{"compound": "K2Na2PoSe", "space_group": "P4/nmm", "method": "HSE06", "theoretical band-gap energy [eV]": 2.0}
{"compound": "Heusler Co2FeGa", "lab value": "saturation moment per atom = 1.292 μB", "method": "WC", "magnetization M [μB/atom]": 1.3}
{"compound": "In3Ga2As2Sb3", "space_group": "C2", "method": "PET-MAD-S 1.6 (machine-learned potential)", "θD from the mean sound velocity [K]": 230.7}
{"compound": "chromium titanium hafnium nitride (CrTi2HfN4)", "space_group": "Cmmm", "system": "ε_[010] = +0.5%, uniaxial", "method": "PET-OMat-S (machine-learned potential)", "mean atomic volume [A^3/atom]": 10}
{"compound": "RuPt2Ni2Al5", "space_group": "P4mm", "method": "TM", "remark": "doubtful: it includes the strain energy of another functional's geometry", "enthalpy of formation [eV/atom]": -0.8}
{"compound": "Ru5Al2In intermetallic", "space_group": "Cmmm", "method": "PET-OMat-S (machine-learned potential)", "mean atomic volume [A^3/atom]": 15}
{"compound": "ordered Ga1.5Al0.5NAs", "space_group": "Pm", "method": "r2SCAN", "mean atomic volume [A^3/atom]": 16}
{"compound": "NiPdIn2", "space_group": "Pmm2", "system": "-1% biaxial strain in the (001) plane", "method": "r2SCAN", "mean atomic volume [A^3/atom]": 16}
{"compound": "Ag12In3Bi", "space_group": "Im-3m", "method": "r2SCAN", "crystallographic density Dx [g/cm^3]": 10.13, "mean nearest-neighbour distance [Å]": 2.946, "lattice parameter along the a axis [Å]": 8.460, "mean bond length between the Bi site and its 12 nearest neighbours [Å]": 3.043}
{"compound": "IrNiCu2", "space_group": "C2/m", "system": "+2% biaxial strain in the (100) plane, other dimensions held", "method": "HSE12s+SOC", "mean density of states in a window of roughly ±0.2 eV centred on EF [states/eV per atom]": 0.367, "average vF [10⁵ m/s]": 5.134}
{"compound": "molybdenum titanium telluride (Mo2TiTe6)", "space_group": "C2/m", "method": "optB88-vdW", "remark": "doubtful: it includes the strain energy of another functional's geometry", "enthalpy of formation [eV/atom]": -0.3}
{"compound": "Mn3FeNi12 intermetallic", "space_group": "Im-3m", "method": "PBEsol", "spin polarization near the Fermi level [%]": 0.48}
{"compound": "F2Se2W", "space_group": "Cmcm", "method": "rev-vdW-DF2", "remark": "doubtful: two programs disagree under rev-vdW-DF2", "theoretical minimum vertical band gap [eV]": 0.738}
{"compound": "B2GeMgO6", "space_group": "R-3", "system": "+3% shear deformation between [1-100] and [0001]", "method": "TM", "electron band mass [m0]": 1.06}
{"compound": "Hf3NbRh12 intermetallic", "space_group": "Im-3m", "system": "at 2 gigapascals", "method": "r2SCAN", "mean density of states in a window of roughly ±0.4 eV centred on EF [states/eV per atom]": 0.754}
{"compound": "lithium gallium sulfide (LiGaS2)", "space_group": "P-4m2", "lab value": "LiGaS2 (Pna21): volume = 20.01 Å³/atom (diffraction)", "method": "PBEsol", "mean atomic volume [A^3/atom]": 20}
{"compound": "GeSc2Te", "space_group": "P3m1", "system": "P3m1 ordered phase, 38% dissimilar pairs", "method": "LDA", "remark": "doubtful: it includes the strain energy of another functional's geometry", "total-energy difference E − E(ordered P63/mmc) [meV per atom]": 132.1}
{"compound": "RuBi2 intermetallic", "space_group": "Pnnm", "method": "LDA", "mean atomic volume [A^3/atom]": 23}
{"compound": "CoNiCu3 intermetallic", "space_group": "Imm2", "method": "SevenNet-l3i5 (machine-learned potential)", "frequency of the lowest Γ-point optical mode (negative values denote imaginary frequencies) [cm^-1]": 91.98}
{"compound": "PdAuBi2", "space_group": "P-3m1", "system": "at 2 GPa", "method": "LDA", "mean density of states in a window of roughly ±0.2 eV centred on EF [states/eV per atom]": 0.425, "average vF [10⁵ m/s]": 7.569}
{"compound": "Ge2Nb3SiZr3", "space_group": "P-62m", "method": "SevenNet-0 (machine-learned potential)", "remark": "without LO-TO splitting", "highest phonon wavenumber at q = 0 (without LO–TO splitting) [cm^-1]": 396}
{"compound": "CrSi", "space_group": "P213", "system": "+3% biaxial strain in the (111) plane", "method": "vdW-DF2", "remark": "doubtful: the average over energy may be far from the value at the Fermi level itself, and can even change the other way", "mean density of states in a window of roughly ±0.2 eV centred on EF [states/eV per atom]": 1.111}
{"compound": "HfS2Te4Zr2", "space_group": "Cm", "system": "(001)-plane biaxial strain: -2.4%", "method": "rev-vdW-DF2", "mean density of states in a window of roughly ±0.2 eV centred on EF [states/eV per atom]": 0.300, "E_strained − E_unstrained [meV per atom]": 10.04, "avg. in-plane stress (+ = tension) [GPa]": -2.405}
{"compound": "alpha-NbO2", "space_group": "I41/a", "system": "+1% biaxial strain in the (001) plane", "method": "r2SCAN", "remark": "without LO-TO splitting", "highest phonon wavenumber at q = 0 (without LO–TO splitting) [cm^-1]": 768}
{"compound": "Ba6NiAu intermetallic", "space_group": "P-31c", "system": "+2.25% shear deformation between [1-100] and [0001]", "method": "PBEsol", "theoretical band-gap energy [eV]": 0.0}
{"compound": "potassium gadolinium telluride (KGdTe4)", "space_group": "P4/nbm", "method": "MGGAC", "largest atomic spin magnetic moment [μ_B]": 6.843}
{"compound": "Ru2CoNi2Al3 intermetallic", "space_group": "R3m", "system": "ε_[1-100] = +2%, uniaxial", "method": "PBEsol", "mean atomic volume [A^3/atom]": 12}
{"compound": "Na4O5Se", "space_group": "I4", "method": "HSE06+BSE", "ground-state direct-exciton binding energy [eV]": 2.324, "E_opt (first bright exciton) [eV]": 2.575}
{"compound": "rubidium mercury scandium telluride (RbHg2ScTe4)", "space_group": "I222", "system": "+0.75% shear deformation between [010] and [100]", "method": "GLLB-SC", "directionally averaged hole effective mass (harmonic mean) [m0]": 1.351}
{"compound": "NaSbV4O12", "space_group": "P-1", "method": "vdW-DF-cx", "electron band mass [m0]": 3.63}
{"compound": "Hg2Be3Se3Te2", "space_group": "Cm", "method": "r2SCAN", "enthalpy of formation [eV/atom]": -0.5}
{"compound": "CSV2", "space_group": "P6_3/mmc", "method": "PET-MAD-S 1.6 (machine-learned potential)", "elastic modulus C44 [GPa]": 115.1, "ν_VRH": 0.250, "vL (polycrystal) [km/s]": 7.801, "aggregate shear-wave velocity VS [km/s]": 4.501, "θD from the mean sound velocity [K]": 660.4}